rutile-type ZrO2, neutral vacant O site, 24-atom simulation cell | DFT (PBEsol) | average nearest-neighbor outward relaxation at the defect site 0.009 angstrom | greatest distance moved by any host atom 0.053 angstrom
TaNbW2Se3S5 (Pm) | PBE+D3(BJ) | DOS within ~0.4 eV of E_F 0.365 states/eV per atom | alloy formation enthalpy from the Pmm2 parent compounds TaNbW2Se8 and TaNbW2S8 -3.481 meV/atom
NbWS4 (No. 8) | PBE+D3(BJ) | formation energy from the elements -1.07 eV/atom
Pt5ZnP (No. 123) | DFT (PBE) (remark: doubtful) | DOS within ~0.4 eV of E_F 0.405 states/eV per atom
Ti2GaAl (Pmmm), (110) surface, 9.3 Å film | DFT (PBE) | surface formation energy 1.62 J/m²
YRuBi (No. 216), (110)-oriented surface, 7.1 Å thin film | DFT (PBE) | mean NN distance 2.760 angstrom | slab thickness between the outermost nuclei 4.694 angstrom | shortest interatomic distance d_min 2.714 angstrom
Mn2V2O7 (No. 12) | optB86b-vdW | maximum spin magnetic moment on a single atom 4.010 μB [experiment: Mn2V2O7 (alpha, triclinic, P-1): ordered moment 5.19 μB (single crystal, for Mn, 4 K, single-crystal neutron diffraction refinement)]
HfPtGe2 (No. 31), (100)-oriented surface, 5.7 Å thin film | DFT (PBEsol) | work function Φ 4.45 eV